AgMnSe4Sn (Imma) | DFT (r2SCAN) | maximum ρλ over the transport axes 65.5 ×10⁻¹⁶ Ω m² | current spin polarisation P 70 %
FMn4O7 (Pc) | r²SCAN+U | intraband plasma frequency 0.56 eV | rms electron group velocity at EF 1.63 ×10⁵ m/s | ρλ 271 ×10⁻¹⁶ Ω m² | lowest Drude plasma frequency 0.49 eV | largest principal value of ωp 0.63 eV | best-axis ρλ 222 ×10⁻¹⁶ Ω m²
C8H18Cl4Si2 (P-1) | r²SCAN+rVV10 | mean atomic volume 11.2 A^3/atom [expt.: volume = 11.92 Å³/atom (150 K, diffraction)]
C2GeNb4S (P-6m2) | DFT (r2SCAN) | maximum ρλ over the transport axes 12.9 ×10⁻¹⁶ Ω m²
Ti2Fe2Rh2InGa (P-4m2) | DFT (r2SCAN) | ε′(633 nm) 5.8 | ε″(633 nm) 18
Am2RaS8Si2 (Cc) | r²SCAN+rVV10 | Js 0.44 T
TaW2Fe9 (R-3m) | DFT (r2SCAN) | average Bader volume per Ta atom 15.7 Å3 | average Bader volume per W atom 16.6 Å3 | average Bader volume per Fe atom 11.7 Å3
AgBrF8Rb2 (Immm) | DFT (r2SCAN) | electric field gradient Vzz at Rb -2.07 ×10²¹ V/m² | asymmetry parameter of the electric field gradient at Rb 0.60 | magnitude of e²qQ/h at the Rb site 6.68 MHz | highest zero-field quadrupole resonance frequency of the Rb nuclei 3.53 MHz | electric field gradient Vzz at Ag -18.9 ×10²¹ V/m² | asymmetry parameter of the electric field gradient at Ag 0.19